DFT results

Crystal	Space group	Case	experiment	Functional	Result
TiRhNiAl	P4mm	-	-	MACE-MPA-0 (machine-learned potential)	lowest Γ-point phonon frequency excluding acoustic modes (imaginary reported as negative) 130.9 1/cm
YGaN2	P-4m2	-	-	DFT-LDA	lowest Γ-point phonon frequency excluding acoustic modes (imaginary reported as negative) 162.1 1/cm
tetragonal Pt2Si	-	at 6 gigapascals	Pt2Si (I4/mmm): resistivity = 35.2 μΩ cm (film, 295 K, four-point probe)	GGA-PBEsol	lowest Γ-point phonon frequency excluding acoustic modes (imaginary reported as negative) 146.7 1/cm; e-ph resistivity at 300 K (I ∥ ab) 4.389 micro-ohm cm; ρ_c (phonon-limited, 300 K) 3.271 micro-ohm cm; electron-phonon coupling parameter 0.261; electron mean free path λ (300 K) 38.57 nm
half-Heusler TiCoSb	F-43m	-	thermal conductivity = 12 W/(m K) (300 K)	PET-OMAD-S (machine-learned potential)	lowest Γ-point phonon frequency excluding acoustic modes (imaginary reported as negative) 231.7 1/cm; direction-averaged lattice contribution to the thermal conductivity at 300 K 18.41 W m-1 K-1; average lattice thermal conductivity of the isotopically pure crystal at 300 K 18.76 W m-1 K-1
InAuAgSb	P3m1	-	-	r²SCAN	lowest Γ-point phonon frequency excluding acoustic modes (imaginary reported as negative) 65.23 1/cm
BeZn2S3	P3m1	-	-	PET-OMat-S+D3(BJ) (machine-learned potential)	lowest Γ-point phonon frequency excluding acoustic modes (imaginary reported as negative) 62.19 1/cm; direction-averaged lattice contribution to the thermal conductivity at 300 K 22.27 W m-1 K-1; basal-plane (⊥ c) lattice thermal conductivity at T = 300 K 23.42 W m-1 K-1; c-axis lattice thermal conductivity at 300 K 19.95 W m-1 K-1; average lattice thermal conductivity of the isotopically pure crystal at 300 K 23.58 W m-1 K-1
CuAu-type InGaP2	-	-	-	GGA-PBEsol	lowest Γ-point phonon frequency excluding acoustic modes (imaginary reported as negative) 78.35 1/cm; direction-averaged lattice contribution to the thermal conductivity at 300 K 53.45 W m-1 K-1; basal-plane (⊥ c) lattice thermal conductivity at T = 300 K 57.12 W m-1 K-1; c-axis lattice thermal conductivity at 300 K 46.12 W m-1 K-1; average lattice thermal conductivity of the isotopically pure crystal at 300 K 55.36 W m-1 K-1
Ti2Cd	I4/mmm	biaxial ε_∥ = +0.8%, (001) plane	-	r²SCAN	lowest Γ-point phonon frequency excluding acoustic modes (imaginary reported as negative) 104.3 1/cm